Within vdW-DF-cx, D023 HfAl3 is found to have a lattice constant a of 3.979 Å and a lattice constant c of 17.092 Å. Experimentally, it has a = 3.988, c = 17.157 Å (diffraction).
Within r2SCAN with its own U and V, ZrSeS [P3m1] (on the r2SCAN+rVV10 structure) is found to have a calculated band gap of 1.65 eV. Experimentally, ZrSeS (alloy, P-3m1) has a band gap of 1.32 eV (optical absorption).
Within r2SCAN-L, NbBr5 [P-1] is found to have a lattice constant a of 6.681 Å, a lattice constant b of 7.258 Å, a lattice constant c of 9.808 Å, a cell angle α of 109.21 degrees, a cell angle β of 90.91 degrees and a cell angle γ of 116.21 degrees.
Within r2SCAN+U, FeO [Fm-3m] (remark: in its own antiferromagnetic order) is found to have a net moment of 0.00 μB per atom.
TlCl [Pm-3m] was studied in PBEsol (remark: of the electrons alone, at long wavelengths), where its refractive index equals 2.42 and its birefringence equals 0.000. As measured, TlCl (Pm-3m) has a refractive index of 2.193 (single crystal).
Within optB86b-vdW, rhombohedral Bi2Te3 is found to have a volume of 35.0 Å³ per atom. When Bi2Te3 (R-3m) is measured, the volume is 33.87 Å³/atom (diffraction).
Ba2YCu4O8 [Cmmm] was studied in revPBE+D3, where its net moment equals 0.00 μB per atom.
NaBa2Cu3S5 [C2/m] was studied in rVV10, where its volume equals 21.8 Å³ per atom. In experiments on NaBa2Cu3S5 (C2/m), the volume is 21.12 Å³/atom (150 K, diffraction).
half-Heusler HfPtSn was studied in AM05, where its volume equals 20.8 Å³ per atom. In the lab, it shows a volume of 20.94 Å³/atom (diffraction).
inverse spinel MgFe2O4 [Imma] was studied in PBE0, where its calculated least direct gap equals 3.90 eV.
Hg7InS6Cl5 [P-1] was studied in revPBE+D3, where its calculated band gap equals 1.55 eV. In the lab, Hg7InS6Cl5 (triclinic) shows a band gap of 2.54 eV.
Within B3LYP, LiZnP [F-43m] (on the r2SCAN structure) is found to have a calculated least direct gap of 2.88 eV.
Within r2SCAN+D4, tetragonal KN3 is found to have a calculated band gap of 4.69 eV.
Within MS2, monoclinic Cu2GeS3 [Cc] is found to have a bulk modulus of 81 GPa.
Within r2SCAN+rVV10, OsSe2 [Pa-3] is found to have a cohesive energy of 4.95 eV per atom. Experiment gives it a cohesive energy of 4.42 eV per atom (heats of formation).
Within LAK, B2 YRh [Pm-3m] is found to have a net moment of 0.00 μB per atom.
Within r2SCAN, bcc Fe [Im-3m] is found to have a cohesive energy of 4.66 eV per atom. When it is measured, the cohesive energy is 415.5 kJ/mol (heat of sublimation).
In4(P2S6)3 [P21/c] was studied in r2SCAN+D3, where its lattice constant a equals 6.845 Å, its lattice constant b equals 10.528 Å, its lattice constant c equals 18.235 Å and its cell angle β equals 107.37 degrees.
Within r2SCAN, LuAg2 [I4/mmm] is found to have a lattice constant a of 3.634 Å and a lattice constant c of 9.112 Å. Experimentally, it has a = 3.628, c = 9.113 Å (MoSi2 type).
Within RPBE, KAl3(SO4)2(OH)6 [R-3m] is found to have a calculated band gap of 5.35 eV.
berndtite (SnS2) [P-3m1] was studied in HSE06+D3 (remark: the highest of several in any direction), where its LO phonon at Γ equals 373 cm⁻¹.
beta-brass (CuZn) [Pm-3m] was studied in optB88-vdW, where its isotropic shear modulus equals 28.0 GPa, its isotropic Young's modulus equals 77.8 GPa, its isotropic Poisson's ratio equals 0.387, its elastic constant C11 equals 121 GPa, its elastic constant C12 equals 112 GPa and its elastic constant C13 equals 112 GPa. Measurements on CuZn (Pm-3m) find a shear modulus of 36.9 GPa (298 K, Hill average of single-crystal elastic constants, ultrasonic), a Poisson's ratio of 0.356 (298 K, adiabatic, Hill average of single-crystal elastic constants, ultrasonic), a C11 of 127.9 GPa (beta-brass, single crystal, 298 K, ultrasonic pulsing) and a C12 of 109.1 GPa (beta-brass, single crystal, 298 K, ultrasonic pulsing). Measurements on CuZn (bcc) find a Young's modulus of 98.067 GPa (polycrystal).
Er2CdS4 [Fd-3m] was studied in PBE, where its lattice constant a equals 11.216 Å. As measured, it has a = 11.198 Å (spinel).
cubic V3Si was studied in BLYP, where its spin moment of V equals 0.00 μB.
CrF3 [R-3c] (on the r2SCAN+U structure) was studied in RPA (remark: from antiferromagnetic bcc Cr and F₂ molecules), where its energy of formation equals -2.89 eV per atom. When it is measured, the formation enthalpy is -1159 kJ/mol (hexagonal, 298 K).
D022 VAl3 was studied in PBEsol, where its spin moment of V equals 0.00 μB.
ZnWO4 [P2/c] was studied in B3LYP, Reuss's bound, as under hydrostatic pressure, where its bulk modulus equals 119 GPa. When ZnWO4 (P2/c) is measured, the bulk modulus is 145 GPa (wolframite).
GdPt2 [Fd-3m] was studied in HSE06+D3, where its lattice constant a equals 7.552 Å. Measurements on it find a = 7.635 Å (MgCu2 type, X-ray diffraction).
Rb2Cu2TiS4 [P42/mcm] was studied in B3LYP, where its calculated band gap equals 3.03 eV. Experimentally, it has a band gap of 2.19 eV (optical absorption).
nickelphosphide (Ni3P) was studied in HSE06+D3, where its volume equals 10.3 Å³ per atom. Measurements on it find a volume of 10.98 Å³/atom (diffraction).
Nb2CAs MAX phase was studied in PBE0, where its isotropic shear modulus equals 152 GPa, its isotropic Young's modulus equals 374 GPa, its isotropic Poisson's ratio equals 0.231, its elastic constant C11 equals 393 GPa, its elastic constant C12 equals 116 GPa and its elastic constant C13 equals 165 GPa.
Nd4InSbS9 [P43212] was studied in HSEsol (remark: 4f levels left out), where its calculated band gap equals 3.00 eV. Measurements on Nd4InSbS9 (tetragonal) find a band gap of 2.12 eV.